Computed values

Calculations on Na2Mn2As2O7(AsO4) [C2, monoclinic] with r2SCAN+U (remark: the magnetic order is undecided) yield a maximum local magnetic moment of 3.84 μB, a magnetization of 0.42 T, an absolute value of the spin polarization at E_F of 100 % and an energy of the lowest non-ferromagnetic order relative to the ferromagnetic state of 3 meV per magnetic atom.
Calculations on TeSe3O8 [Pm] with DFT-r2SCAN yield an atomic volume of 15.0 A^3/atom.
Calculations on MgNi4O8 [R-3m] with r2SCAN+U yield an E_form of -1.19 eV/atom.
With DFT-r2SCAN, we obtain for RbNbF3 [Pm-3m] a maximum local magnetic moment of 1.53 μB, a magnetization of 0.00 T and an energy of the lowest non-ferromagnetic order relative to the ferromagnetic state of -101 meV per magnetic atom.
With r2SCAN+U+rVV10, we obtain for the cesium thallium chromium chloride CsTlCr2Cl6 [Cc, monoclinic] a maximum local magnetic moment of 3.44 μB and an energy of the lowest non-ferromagnetic order relative to the ferromagnetic state of -17.7 meV per magnetic atom.
Calculations on the lithium beryllium nitride LiBeN [Pnma, orthorhombic] with DFT-HSE06 yield a computed bandgap of 4.07 eV.
Calculations on HgNiF6 [R-3m] with DFT-r2SCAN yield a magnetic moment of 0.00 μB/atom.
Calculations on the vanadium osmium silicide V2OsSi [P42/mmc, tetragonal] with DFT-r2SCAN yield an atomic volume of 12.9 A^3/atom.
Calculations on the lithium lutetium tungsten oxide LiLuW2O8 [C2/c, monoclinic] with DFT-HSE06 yield an E_form of -2.55 eV/atom.
Calculations on the cadmium chromium osmium oxide Cd2CrOsO6 [R3, rhombohedral] with DFT-r2SCAN yield an E_form of -1.51 eV/atom.
With DFT-r2SCAN, we obtain for monoclinic sodium antimony disulfide [C2/c, monoclinic] a computed smallest valence-to-conduction band separation at the same k-point of 1.24 eV. When NaSbS2 (alloy, Fm-3m) is measured, the smallest direct gap is 2.0 eV (film, optical absorption).
With DFT-r2SCAN, we obtain for the K-Ce-Ga compound KCeGa8 [P4/mmm, tetragonal] a magnetic moment of 0.10 μB/atom.